cubic Laves phase NdIr$_2$
functional: r²SCAN+D3
volume: 18 Å³/atom
measured: volume = 18.33 Å³/atom (diffraction)